Simulation summary

Sc4RuZnGa2 (R-3m), -2.25% uniaxial strain along [0001] by PET-OMAD-S (machine-learned potential) -> energy relative to the unstrained cell 5.277 meV/atom, uniaxial stress, positive in tension -4.400 GPa
NaBSe2 (Pmc21), on the lattice of NaBS2 by GGA-PBE -> density of states within about 0.4 eV of the Fermi level 0.209 states/eV per atom
NaCl-type gallium mononitride by HSE06+D3(BJ) -> theoretical smallest direct gap 3.617 eV [lab value: GaN (2H, P63mc): band gap = 3.39 eV (300 K)]
NiBr3 (#148) by HSEsol -> largest spin moment on one atom 1.245 μB
CdMnTe2 (#164), under uniaxial strain of -2% in the [0001] direction by DFT-LDA -> mean transverse strain 0.846 %
VPt2Si3 (#26) by GGA-PBE -> lattice constant a 3.493 Å, lattice constant b 9.154 Å, lattice constant c 5.458 Å
orthorhombic distrontium silicide (#62), biaxially strained by +0.75% in the (010) plane by GGA-PBE -> longest distance from Si to its first shell of neighbours 3.844 Å, strain normal to the (010) plane -0.533 %
LiZnP (lithium zinc phosphide) (#216), biaxially strained by +1% in the (001) plane by HSE06@PBE -> theoretical smallest direct gap 2.264 eV
Ta3Nb3V2N8 (P3m1), -3% uniaxial strain along [11-20], other dimensions held by GGA-PBEsol -> density of states within about 0.4 eV of the Fermi level 0.121 states/eV per atom, energy relative to the unstrained cell 19.55 meV/atom, uniaxial stress, positive in tension -21.10 GPa
Nb2O5 (niobia) (#59) by GGA-PBE -> volume 14.3 Å³/atom [lab value: Nb2O5 (C2/c): volume = 11.91 Å³/atom (diffraction)]
NbMoS2Se2 (#187) by GFN1-xTB (tight binding) -> elastic constant C33 102.5 GPa, elastic constant C44 3.65 GPa
NbSiC2 (#186), under 20 GPa pressure by optB88-vdW -> density of states within about 0.2 eV of the Fermi level 0.450 states/eV per atom